Computed values

With DFT-r2SCAN, we obtain for a substitutional La impurity at the Ba site in BaMg₂Ga₆ [Immm] (1 in 4) a lattice constant a of 4.311 Å, a lattice constant b of 7.488 Å, a lattice constant c of 12.02 Å, a mean distance from the doped site to its 12 nearest neighbours of 3.381 Å and a change in volume per atom of -2.064 %.
Calculations on Cr₃AgO₈ [P1̄] with DFT-r2SCAN yield a lattice constant a of 5.034 Å, a lattice constant b of 5.034 Å and a lattice constant c of 6.891 Å.
Calculations on Te substituting for As (site 2 of 5) in In2Ga2BAs5 [Cm] (1 in 15) with DFT-r2SCAN yield a lattice constant a of 13.28 Å, a lattice constant b of 4.067 Å, a lattice constant c of 9.862 Å, a mean distance from the doped site to its nearest neighbour of 2.325 Å and a change in volume per atom of 2.321 %.
With DFT-r2SCAN, we obtain for La₂CdAs₄ [P4̄m2] a lattice constant a of 4.021 Å, a lattice constant c of 10.98 Å, a density of 6.450 g/cm³, a mean distance to the nearest neighbour of 2.849 Å and a mean distance from Cd to its 4 nearest neighbours of 2.708 Å.
With DFT-r2SCAN, we obtain for a substitutional Sn impurity at the Ga site in SrAg₃Ga₂ [P6/mmm] (1 in 12) a lattice constant a of 5.806 Å, a lattice constant c of 4.341 Å, a mean distance from the doped site to its 6 nearest neighbours of 2.834 Å and a change in volume per atom of 1.276 %.
Experiment gives Na2Ca2C3O9 (Amm2) a = 4.972, b = 11.068, c = 7.127 Å (293 K, diffraction, on the paper's own axes). Calculations on Na2Ca2C3O9 [Amm2] with DFT-HSE06 yield a lattice constant a of 4.954 Å, a lattice constant b of 11.04 Å and a lattice constant c of 7.147 Å.
When Ta2VC2 (R-3m) is measured, a = 3.045, c = 21.81 Å (hexagonal cell, X-ray powder diffraction). With DFT-r2SCAN, we obtain for Ta₂VC₂ [R3̄m] a lattice constant a of 3.083 Å, a lattice constant c of 21.64 Å, a density of 12.22 g/cm³, a mean distance to the nearest neighbour of 2.141 Å and a shortest distance between two atoms of 2.140 Å.
Calculations on Au substituting for Ir in IrCo5Ni [I4mm] (1 in 5) with DFT-r2SCAN yield a lattice constant a of 2.575 Å, a lattice constant c of 24.25 Å, a mean distance from the doped site to its 12 nearest neighbours of 2.652 Å and a change in volume per atom of 0.786 %.
Calculations on HfTiSe3Te [P21/m] with r2SCAN+D3(BJ) yield a lattice constant a of 6.420 Å, a lattice constant b of 3.699 Å and a lattice constant c of 12.60 Å.
With DFT-r2SCAN, we obtain for a substitutional N impurity at the O site (site 4 of 4) in BaPbHf₂O₆ [Pmm2] (16.7% N) a lattice constant a of 4.151 Å, a lattice constant b of 8.570 Å, a lattice constant c of 4.136 Å, a mean distance from the doped site to its 2 nearest neighbours of 2.225 Å and a change in volume per atom of 2.841 %.
With DFT-HSE06, we obtain for MgZn₃S₂Se₂ [Pmm2] a lattice constant a of 3.968 Å, a lattice constant b of 3.980 Å, a lattice constant c of 11.26 Å, a density of 4.132 g/cm³, a mean distance to the nearest neighbour of 2.415 Å and a mean distance from Mg to its 4 nearest neighbours of 2.495 Å.
With DFT-r2SCAN, we obtain for a substitutional Pt impurity at the Pd site (site 2 of 2) in Fe₃Pd₂ [P4/mmm] (25% Pt) a lattice constant a of 2.750 Å, a lattice constant c of 17.74 Å, a mean distance from the doped site to its 12 nearest neighbours of 2.693 Å and a change in volume per atom of 0.344 %.
Measurements on Li2CrO4 (R-3) find a = 14.005, c = 9.405 Å (diffraction). With DFT-HSE06, we obtain for Li2CrO4 [R-3] a lattice constant a of 13.99 Å and a lattice constant c of 9.334 Å.
With DFT-r2SCAN, we obtain for a substitutional La impurity at the Sr site in SrPt₄P₆ [C2/c] (1 in 4) a lattice constant a of 8.299 Å, a lattice constant b of 8.027 Å, a lattice constant c of 11.50 Å, a mean distance from the doped site to its 6 nearest neighbours of 2.916 Å and a change in volume per atom of 0.196 %.
Calculations on Ge substituting for V in AlVO4 [C2/m] (1 in 6) with DFT-r2SCAN yield a lattice constant a of 11.69 Å, a lattice constant b of 3.612 Å, a lattice constant c of 6.319 Å, a mean distance from the doped site to its 4 nearest neighbours of 1.839 Å and a change in volume per atom of -0.058 %.
Calculations on a substitutional Sb impurity at the Ge site in Zr₂TiGeO₈ [I4̄] (1 in 4) with DFT-r2SCAN yield a lattice constant a of 4.962 Å, a lattice constant c of 10.54 Å, a mean distance from the doped site to its 4 nearest neighbours of 1.982 Å and a change in volume per atom of 1.880 %.
Calculations on a (11-20) film of Sc2InS (about 9 Å thick (on the ordered crystal's own axes)) with DFT-PBEsol yield a lattice constant a of 6.075 Å, a lattice constant b of 7.889 Å, a mean distance to the nearest neighbour of 2.585 Å and a height between the outermost atoms of 7.474 Å.
With DFT-r2SCAN, we obtain for V₇Ni₆ [R3̄m] a lattice constant a of 4.647 Å and a lattice constant c of 24.82 Å.
With DFT-r2SCAN, we obtain for IrB₂ (iridium diboride) [Pmmn] a lattice constant a of 3.155 Å, a lattice constant b of 4.530 Å, a lattice constant c of 4.022 Å, a density of 12.36 g/cm³, a mean distance to the nearest neighbour of 1.924 Å and a shortest distance between two atoms of 1.809 Å.
Calculations on NaLuS2 [I41/amd] with DFT-HSE06 yield a lattice constant a of 5.467 Å, a lattice constant c of 11.45 Å, a density of 5.085 g/cm³, a mean distance to the nearest neighbour of 2.686 Å and a mean distance from S to its 5 nearest neighbours of 2.726 Å.
Calculations on a substitutional Cu impurity at the Pt site (next to 1 Mg and 11 Pt) in MgPt₈ [I4/mmm] (1 in 24) with DFT-r2SCAN yield a lattice constant a of 8.320 Å, a lattice constant c of 3.933 Å, a mean distance from the doped site to its 12 nearest neighbours of 2.756 Å and a change in volume per atom of -0.610 %.
Calculations on Mo substituting for Cr in BaCrO4 [I41/a] (1 in 10) with DFT-HSE06 yield a lattice constant a of 5.373 Å, a lattice constant c of 13.19 Å, a mean distance from the doped site to its 4 nearest neighbours of 1.754 Å and a change in volume per atom of 0.886 %.
With DFT-r2SCAN, we obtain for a substitutional Zn impurity at the Al site (site 2 of 2) in Ti₅Ru₈Al₃ [P2/m] (1 in 6) a lattice constant a of 6.784 Å, a lattice constant b of 3.054 Å, a lattice constant c of 10.89 Å, a mean distance from the doped site to its 14 nearest neighbours of 2.793 Å and a change in volume per atom of 0.007 %.
Calculations on WCr [P4/nmm] with DFT-r2SCAN yield a lattice constant a of 3.021 Å, a lattice constant c of 6.033 Å, a density of 14.22 g/cm³, a mean distance to the nearest neighbour of 2.578 Å and a shortest distance between two atoms of 2.563 Å.
Calculations on a substitutional Au impurity at the Ag site (site 2 of 3) in Co₃Ag₃Cu [R3m] (16.7% Au) with DFT-PBEsol yield a lattice constant a of 2.681 Å, a lattice constant c of 45.47 Å, a mean distance from the doped site to its 12 nearest neighbours of 2.691 Å and a change in volume per atom of 0.590 %.
Calculations on a substitutional Lu impurity at the Sc site (next to 1 In, 12 Ni and 3 Sc) in Sc₃Ni₈In [P3m1] (16.7% Lu) with DFT-r2SCAN yield a lattice constant a of 4.860 Å, a lattice constant c of 7.933 Å, a mean distance from the doped site to its 16 nearest neighbours of 2.897 Å and a change in volume per atom of 0.937 %.
With r2SCAN+D3(BJ), we obtain for Nb substituting for Zr (site 1 of 3) in Zr3SSe5 [P3m1] (1 in 12) a lattice constant a of 3.741 Å, a lattice constant c of 18.34 Å, a mean distance from the doped site to its 6 nearest neighbours of 2.572 Å and a change in volume per atom of -1.425 %.
Calculations on a substitutional As impurity at the P site in TaP (tantalum phosphide) [I4₁md] (1 in 18) with DFT-r2SCAN yield a lattice constant a of 3.326 Å, a lattice constant c of 11.46 Å, a mean distance from the doped site to its 6 nearest neighbours of 2.578 Å and a change in volume per atom of 0.607 %.
With DFT-HSE06, we obtain for Bi substituting for Al (site 4 of 4) in kyanite (Al2SiO5) [P-1] (1 in 8) a lattice constant a of 5.763 Å, a lattice constant b of 7.290 Å, a lattice constant c of 8.171 Å, a mean distance from the doped site to its 6 nearest neighbours of 2.266 Å and a change in volume per atom of 9.342 %.
Calculations on a substitutional In impurity at the Al site (12-fold site) in CoAg₂Al₂ [I4mm] (1 in 10) with DFT-r2SCAN yield a lattice constant a of 3.014 Å, a lattice constant c of 16.68 Å, a mean distance from the doped site to its 12 nearest neighbours of 2.919 Å and a change in volume per atom of 2.200 %.
With DFT-r2SCAN, we obtain for K₂TlVSe₄ [I4̄2m] a lattice constant a of 7.942 Å, a lattice constant c of 7.768 Å, a density of 4.402 g/cm³, a mean distance to the nearest neighbour of 2.638 Å and a shortest distance between two atoms of 2.290 Å.
With DFT-HSE06, we obtain for a substitutional Br impurity at the O site (site 1 of 7) in Ba₃V₄O₁₃ [C2/c] (1 in 26) a lattice constant a of 15.88 Å, a lattice constant b of 9.479 Å, a lattice constant c of 10.13 Å, a mean distance from the doped site to its 2 nearest neighbours of 2.466 Å and a change in volume per atom of 4.916 %.